In3GaSe2S2 [R3m, rhombohedral] / rev-vdW-DF2 / volume 26.9 Å³ per atom
fresnoite-type V3Tl2O8 / r²SCAN / net moment 0.08 μB per atom
ZnGeS2 [P4mm, tetragonal] / rev-vdW-DF2 / density 4.013 g/cm³ / mean distance to the nearest neighbour 2.433 Å / lattice constant a 4.703 Å / lattice constant c 3.781 Å / mean distance from the Ge site to its 4 nearest neighbours 2.617 Å
MnCoPtNi [Pmmm] / rev-vdW-DF2 / density of states within about 0.2 eV of the Fermi level 1.125 states/eV per atom / spin polarisation near the Fermi level 33.87 % / largest spin moment on one atom 2.831 μB
Cu2InGaO4 [P-6m2, hexagonal], +0.75% strain applied along the [0001] axis / r2SCAN+D4 / volume 12.2 Å³ per atom
Fe2HgN2O8 [Fddd, orthorhombic] / PBE+U / lattice constant a 7.030 Å / lattice constant b 11.12 Å / lattice constant c 15.26 Å
IrNi3Si4 [R3, rhombohedral] / PET-OMat-S (machine-learned potential) / volume 12.0 Å³ per atom
rutile TiO2 [P42/mnm], +2.4% uniaxial strain along [001] / PBE / energy relative to the unstrained cell 6.507 meV/atom / uniaxial stress, positive in tension 8.162 GPa
RbSn2As3O12 [R-3, rhombohedral] / MACE-MPA-0 (machine-learned potential) / volume 15.5 Å³ per atom
TaNbO4 [P-421m, tetragonal] / PET-OMat-S (machine-learned potential) / volume 12.1 Å³ per atom
bcc In / r²SCAN / volume 26.6 Å³ per atom [measured: In (I4/mmm): volume = 25.49 Å³/atom (diffraction)]
Mg2NiAlO5 [Ima2, orthorhombic] / r²SCAN / largest spin moment on one atom 0.960 μB